compound  symmetry  system  functional  remark  result  experiment
NiAuSn  I4/mmm  -  r2SCAN  -  formation energy per atom -0.08 eV atom⁻¹  -
ScAg3As2O8  C2/m  +1.6% biaxial strain in the (100) plane  v2-sregTM  doubtful  hole effective mass (harmonic mean over directions) 3.770 m0  -
In2Al4P5Sb  P3m1  +1% biaxial strain in the (10-10) plane  PBEsol  -  calculated min. direct gap 0.410 eV  -
SrPb4O5  C2/m  -  PBEsol  -  calculated min. direct gap 0.582 eV  -
LaCuS2  P6_3/mmc  -  r2SCAN  -  volume 29.5 Å^3/atom  LaCuS2 (P21/c): volume 20.70 Å³/atom (diffraction)
Cu7Ge  Fm-3m  -  rSCAN  -  formation energy per atom 0.01 eV atom⁻¹  -
Na3In3Ga2N6  P-6  -  LDA  -  volume 14.1 Å^3/atom  -
Pb6Mg4Se4TeS5  Pm  -  r2SCAN  -  hole effective mass (harmonic mean over directions) 0.236 m0  -
Ta3ZrW2C3  P3m1  -  HSE06  -  calculated energy gap 0.00 eV  -
RuSbP  Pmn2_1  -  r2SCAN  -  calculated energy gap 0.27 eV  -
Heusler TiCo2Ga  -  -  LDA  doubtful  volume 11.5 Å^3/atom  volume 12.47 Å³/atom (diffraction)
NbCl5  P6_3/mmc  -  r2SCAN+D3(BJ)  doubtful: two programs disagree under rev-vdW-DF2  volume 30.7 Å^3/atom  NbCl5 (C2/m): volume 26.79 Å³/atom (diffraction)